Simulation summary

Task: estimate the rev-vdW-DF2 result for C2HgN2Se2 in #12 (at p = 2 GPa).
Answer: volume 19.4 Å^3/atom

Q: What does PET-OMat-S (machine-learned potential) give for Mn5Fe in #8?
A: The volume is 10.6 Å^3/atom.

Task: estimate the HSE06 result for Ba4Au2BiP in #47 (applied [001]–[010] shear of +1.12%).
Answer: calculated VBM–CBM gap 0.39 eV

Task: estimate the r2SCAN result for GdCoPb5 in #123 (+2% (001) biaxial strain, out-of-plane dimension fixed).
Answer: net spin moment 1.21 μ_B/atom

Q: What does SOGGA give for Mg2Ta2O7 in #12?
A: The calculated VBM–CBM gap is 3.81 eV.

Q: What does PBEsol give for AsPTe2S4 in P1 (remark: doubtful)?
A: The hole eff. mass (directional harmonic avg.) is 0.706 mₑ.

Q: What does HSE06 give for LiLuH4 in I41/a?
A: The calculated VBM–CBM gap is 3.75 eV.

Task: estimate the PBEsol+SOC result for ReCo2Si in #225.
Answer: density of electronic states g(E) within roughly 0.2 eV on either side of the Fermi level 1.674 states/eV per atom, largest single-site spin moment (m_max) 0.978 μ_B and max. abs. orbital moment on a single atom 0.089 μ_B

Q: What does PBEsol give for rock salt NaCl (+2.25% (110) biaxial strain, out-of-plane dimension fixed)?
A: The electron band mass is 0.39 mₑ.

Task: estimate the HSE06 result for MnCoCd2 in P4/mmm.
Answer: calculated VBM–CBM gap 0.00 eV

Task: estimate the PET-OMat-S (machine-learned potential) result for NbRu2Al in Fm-3m.
Answer: volume 14.9 Å^3/atom
In the lab, it shows a volume of 14.43 Å³/atom (diffraction).

Q: What does PBEsol give for Pd2B in #58 (uniaxially strained by -1.6% along [010])?
A: The density of electronic states g(E) within roughly 0.2 eV on either side of the Fermi level is 0.271 states/eV per atom, the strain energy per atom is 0.882 meV per atom and the applied uniaxial stress (σ > 0 for tension) is -1.240 GPa.

Task: estimate the PBEsol result for Sr2PtNiO6 in #148.
Answer: density of electronic states g(E) within roughly 0.2 eV on either side of the Fermi level 0.608 states/eV per atom

Q: What does r2SCAN+D3(BJ) give for ScAuP2Se6 in #163?
A: The hole eff. mass (directional harmonic avg.) is 1.018 mₑ.

Task: estimate the PBEsol result for Cd6SSe2Te3 in #12.
Answer: volume 24.3 Å^3/atom

Q: What does HSE06 give for BSe in #216 (remark: doubtful: it includes the strain energy of another functional's geometry)?
A: The ΔHf is 1.03 eV per atom.

Q: What does PBEsol give for RhPd3 in #59 (remark: doubtful)?
A: The net spin moment is 0.51 μ_B/atom.

Task: estimate the PBEsol result for Ba3Mn2FeO9 in #156.
Answer: volume 12.0 Å^3/atom

Task: estimate the r2SCAN result for Mn2MoN in R3m (+2% biaxial strain in the (11-20) plane).
Answer: density of electronic states g(E) within roughly 0.2 eV on either side of the Fermi level 0.778 states/eV per atom, average band velocity magnitude at EF 2.672 10⁵ m/s, spin polarization P close to the Fermi level -8.31 % and largest single-site spin moment (m_max) 2.854 μ_B

Q: What does HISS give for ordered Ba0.5Ca0.5O in #123?
A: The volume is 17.8 Å^3/atom.

Task: estimate the r2SCAN+SOC result for NaLi3ZrSe2S2 in #35.
Answer: volume 26.1 Å^3/atom

Q: What does PBEsol+DMFT give for Pd2BiTe in #187?
A: The largest persistent d-electron local moment in the paramagnet is 0.021 μ_B, the maximum short-time (τ = 0) d-shell moment is 0.706 μ_B and the quasiparticle mass renormalization is 1.022.

Task: estimate the SevenNet-0 (machine-learned potential) result for Hf4FeCu3 in #123.
Answer: ΔHf -0.19 eV per atom

Q: What does PBEsol give for ordered Cd0.6Zn0.4Se in #44?
A: The ΔHf is -0.59 eV per atom.